Calculated properties

cobalt monoboride in Pnma, no. 62 by DFT (r2SCAN) -> unit-cell parameter a 5.116 Å, length of lattice vector b 3.044 Å, c-axis length 3.886 Å, density ρ 7.654 g/cm³, average nearest-neighbour interatomic distance 1.951 Å, shortest B–neighbor distance in the first coordination shell 1.837 Å [experiment: a = 5.25, b = 3.042, c = 3.956 Å (powder X-ray diffraction, on the paper's own axes), density = 7.25 g/cm³ (orthorhombic)]
ordered HfS0.2Se1.8 in P3m1, no. 156 by r²SCAN+D3(BJ) -> unit-cell parameter a 3.739 Å, c-axis length 30.88 Å, density ρ 7.263 g/cm³, average nearest-neighbour interatomic distance 2.650 Å